We ran HSE06 on indium gallium selenide (InGa3Se4) (P3m1) and found that its calculated smallest direct gap is 1.439 eV.
When rutile-type rhenium dioxide is calculated with PW91, the density of states within about 0.2 eV of the Fermi level is 0.637 states/eV per atom.
When gallium yttrium nitride (GaY3N4) (P-43m) is calculated with PBEsol, the calculated smallest direct gap is 0.359 eV.
When calcium scandium gallium carbide (CaScGaC2) (P-4m2) is calculated with LDA, the energy of formation is 0.74 eV per atom.
When a sheet of NaGaSSe (on the lattice of InGaSSe) is calculated with PBE, the density of states within about 0.2 eV of the Fermi level is 1.502 states/eV per atom.
We ran r2SCAN on lutetium niobium oxide (Lu3NbO7) (Cmmm) and found that its calculated smallest direct gap is 3.006 eV. Measurements on Lu3NbO7 (alloy, Fm-3m) find a band gap of 3.8 eV (absorption edge in optical transmission).
We ran r2SCAN on V3C2F (P-4m2) and found that its density of states within about 0.2 eV of the Fermi level is 0.556 states/eV per atom, its spin polarisation near the Fermi level is 6.43 % and its largest spin moment on one atom is 1.267 μB.
When a sheet of ReSeTe is calculated with PBE, the density of states within about 0.2 eV of the Fermi level is 0.772 states/eV per atom.
We ran HSE06@PBE on Al2SeS (Pmn21) and found that its calculated smallest direct gap is 2.445 eV.
When gallium aluminum antimonide (Ga2AlSb3) (Pm) (+1% [001] uniaxial strain) is calculated with r2SCAN, the volume is 29.3 Å³ per atom.
When Sn3Si3C4Ge2 (Cm) (+3% biaxial strain in the (001) plane, other dimensions held) is calculated with PBEsol, the density of states within about 0.4 eV of the Fermi level is 0.130 states/eV per atom, the energy relative to the unstrained cell is 22.07 meV/atom and the mean in-plane stress, positive in tension is 6.941 GPa.
We ran r2SCAN on In2SbAs (P-4m2) (+3% [001] uniaxial strain) (remark: without LO-TO splitting) and found that its top optical phonon is 203 cm⁻¹.